| Formula | Symmetry | Functional | Remark | Result | experiment |
|---|---|---|---|---|---|
| Li$_{7}$Cu$_{2}$N$_{3}$ | R$\bar{3}$m, no. 166 | r²SCAN+rVV10 with independent particles and HSE06's gap, where absorption reaches 1 per μm | by direct transitions alone, 0.68 eV above the indirect gap | threshold energy hν for an absorption coefficient of 1 per micron 1.76 eV | - |
| Sc2Ti3Ge4 | P21/c | r²SCAN, from the optical spectrum | - | Drude plasma energy ħω_p 2.35 eV | - |
| La$_{3}$Ga$_{5}$SiO$_{14}$ | P3, no. 143 | r2SCAN | - | ρ$_{calc}$ 5.73 g/cm³; decomposition energy (negative if stable) 1 meV atom⁻¹; energy of cohesion 5.87 eV per atom | La3Ga5SiO14 (P321): density = 5.75 g/cm³ (single crystal) |
| Zr$_{2}$TcCo (331) surface | Fm$\bar{3}$m, no. 225 | r2SCAN | - | specific surface energy 2.38 J/m^2 | - |
| BeCdGe$_{2}$As$_{4}$ (114) surface | I$\bar{4}$2m, no. 121 | r²SCAN+rVV10 | - | specific surface energy 0.90 J/m^2 | - |
| MgRh$_{2}$Sn (221) surface | Fm$\bar{3}$m, no. 225 | r2SCAN | - | E$_{vac}$ − E$_{F}$ 4.16 eV | - |
| V$_{4}$O$_{9}$ | Pnma, no. 62 | r²SCAN+U | - | V/N 11.6 Å³/atom | volume = 11.76 Å³/atom (diffraction) |
| trigonal Y$_{2}$O$_{2}$S | - | r2SCAN | - | magnetization M 0.00 Bohr magnetons per atom | - |